CHGNet 0.3.0 (machine-learned potential) gives monoclinic hafnium dioxide (P2₁/c) a volume per atom of 11.7 Å³ per atom. In the lab, it shows a volume of 11.53 Å³/atom (diffraction).
PET-OMAD-S (machine-learned potential) predicts that ordered W₀.₆Mo₀.₄ (C2/m) has a volume per atom of 15.6 Å³ per atom.
PET-OMAD-S (machine-learned potential) predicts that SnGe₄SeTe₄ (R3m) has a volume per atom of 26.2 Å³ per atom.
MACE-MPA-0 (machine-learned potential) gives In₂CTe (Cm) a volume per atom of 25.2 Å³ per atom.